DFT results

[PBE] Ru2GeSi in P21/m: volume = 14.4 Å³ per atom
[PBEsol] CdZn3O4 in P-43m, no. 215: shear modulus (Hill average) = 31.28 GPa, Young's modulus (Hill average) = 87.04 GPa, elastic constant C11 = 154.8 GPa, elastic constant C12 = 122.8 GPa, elastic constant C44 = 48.86 GPa
[PBEsol] NaAuSe in P4/nmm, no. 129: formation energy = -0.29 eV per atom
[PET-OMAD-S (machine-learned potential)] rutile VO2 in P42/mnm (remark: without LO-TO splitting): highest zone-center phonon frequency = 690 cm⁻¹ [measured: VO2 (low-temperature phase, P21/c): highest zone-centre phonon 710 cm⁻¹ (infrared-active, E perpendicular to a_m, infrared spectroscopy)]
[rev-vdW-DF2] BP (boron phosphide) in P-6m2, no. 187: volume = 15.9 Å³ per atom [measured: BP (F-43m): volume 11.68 Å³/atom (diffraction)]
[GFN1-xTB (tight binding)] corundum-type gallium oxide, +1.2% (0001) biaxial strain: volume = 10.6 Å³ per atom [measured: unstrained Ga2O3 (C2/m): volume 10.44 Å³/atom (273 K, diffraction)]
[PBE] ZrTi6N7 in C2/m, no. 12, -0.75% (001) biaxial strain: density of states within about 0.4 eV of the Fermi level = 0.399 states/eV per atom
[PET-OMat-S (machine-learned potential)] TaWRh6 in P4/mmm, no. 123: shear modulus (Hill average) = 148.1 GPa, Young's modulus (Hill average) = 373.8 GPa, elastic constant C11 = 401.2 GPa, elastic constant C12 = 191.1 GPa, elastic constant C13 = 191.0 GPa, elastic constant C33 = 401.8 GPa
[HSE06] InGaPAs in R3m, no. 160: theoretical smallest direct gap = 0.455 eV
[LDA] calcite-type iron borate, +1.6% strain along [0001], no Poisson relaxation (remark: not the ground state): density of states within about 0.2 eV of the Fermi level = 0.355 states/eV per atom, spin polarisation near the Fermi level = -28.28 %, largest spin moment on one atom = 4.189 μB [measured: unstrained FeBO3 (R-3c): ordered moment 4.7 μB (for Fe, 77 K)]
[LDA] B1 zirconium nitride (remark: doubtful: it includes the strain energy of another functional's geometry): formation energy = -2.20 eV per atom [measured: formation enthalpy -87 kcal/mol (298 K)]
[PBE+D3(BJ)] Al2SeS in P-3m1, no. 164: bulk modulus = 33 GPa
[r²SCAN] CeTe in Fm-3m: theoretical band gap = 0.00 eV
[revPBE] V4Pd2AlBi in Cm: volume = 16.0 Å³ per atom
[PBE+D3] AlB3N4 in Imm2, no. 44: theoretical band gap = 2.30 eV
[r²SCAN] InGaS2, nanosheet, using the InGaSe2 cell parameters: mean distance to the nearest neighbour = 2.483 Å, height between the outermost atoms = 4.727 Å, mean distance from the S site to its 3 nearest neighbours = 2.483 Å